Calculations on potassium metatitanate (K$_2$TiO$_3$) (No. 63) with HSE06 yield a calculated smallest direct gap of 5.18 eV.
With HSE06, we obtain for Li$_2$CoP$_4$O$_{12}$ (No. 62) a calculated smallest direct gap of 5.02 eV, a density of 2.90 g/cm^3 and a formation energy ΔE$_{cp}$ relative to the most competing phases of 12 meV per atom.
Calculations on a (210)-oriented surface of titanium copper silicide TiCuSi (No. 62) with r²SCAN yield a WF of 4.58 eV.
With HSE06, we obtain for monoclinic tungsten dioxide (No. 14) a total magnetic moment per atom of 0.00 μ_B/atom.
With r²SCAN, we obtain for YSi2N3 (Pnma) a formation energy from the elements of -1.23 eV atom⁻¹.
In the lab, TiF4 (amorphous) shows a formation enthalpy of -1649 kJ/mol. Calculations on titanium tetrafluoride (TiF$_4$) (No. 19) with r²SCAN+U+rVV10 yield a formation energy from the elements of -3.58 eV atom⁻¹.
With r²SCAN+rVV10, we obtain for TiP$_3$N$_6$ (No. 14) (remark: the magnetic order is undecided) a maximum on-site magnetic moment of 0.69 Bohr magnetons, a μ$_{0M}$ of 0.11 T and an E(lowest non-FM order) − E(FM) of 0.0 meV per magnetic atom.
Calculations on the magnesium aluminum oxide MgAl$_3$O (No. 156) (NSP calculation) with r²SCAN yield a density of 2.92 g/cm^3, a cohesive energy E$_c$ of 4.17 eV atom⁻¹ and a Fermi-level density of states of 0.208 per eV per atom.
Calculations on the copper nickel aluminum sulfide Cu$_7$NiAl$_8$S$_{16}$ (No. 115) with PBEsol (remark: the magnetic order is undecided) yield a maximum on-site magnetic moment of 0.76 Bohr magnetons, a μ$_{0M}$ of 0.02 T, an absolute DOS spin polarization at E$_F$ of 75 % and an E(lowest non-FM order) − E(FM) of 0.0 meV per magnetic atom.
With PBEsol, we obtain for the magnesium tungsten molybdenum nitride MgW$_2$MoN$_6$ (No. 160) a calculated bandgap of 1.22 eV.
With r²SCAN+U, we obtain for the copper manganese oxide CuMn$_3$O$_4$ (No. 12) a density of 5.25 g/cm^3, a formation energy ΔE$_{cp}$ relative to the most competing phases of 90 meV per atom and a Fermi-level density of states of 0.35 per eV per atom.
Calculations on the tungsten sulfide WS$_4$ (No. 2) with r²SCAN+rVV10 yield an atomic volume of 22.0 Å³/atom.
Calculations on Zr$_3$SiO$_8$ (No. 121) with diffusion Monte Carlo on cohesion (with LDA's fixed nodes) yield a diffusion Monte Carlo cohesive energy of 7.32 eV atom⁻¹.
Measurements on SrMn2As2 (P-3m1) find a Néel temperature of 120 K (by heat capacity, on a single crystal). Calculations on the strontium manganese arsenide SrMn$_2$As$_2$ (No. 139) with HSE06 fit to orders, Monte Carlo (remark: classical, and 983 K with the quantum factor) yield an antiferromagnetic ordering temperature T_N by HSE06 total-energy mapping of 687 K.
With r²SCAN+DMFT at 600 K, paramagnetic, we obtain for vanadium monoselenide (VSe) (No. 166) (double counting: following, bands: r2scan, kelvin: 600) a calculated energy gap of the paramagnetic state from dynamical mean-field theory of 1.3 eV, a largest long-time local moment (z component, paramagnetic DMFT) of 2.93 Bohr magnetons and a maximum root-mean-square z component of the instantaneous local moment in DMFT of 3.04 Bohr magnetons.
With r²SCAN+rVV10, we obtain for Bi3InTe6 (C2/m) an atomic volume of 34.1 Å³/atom.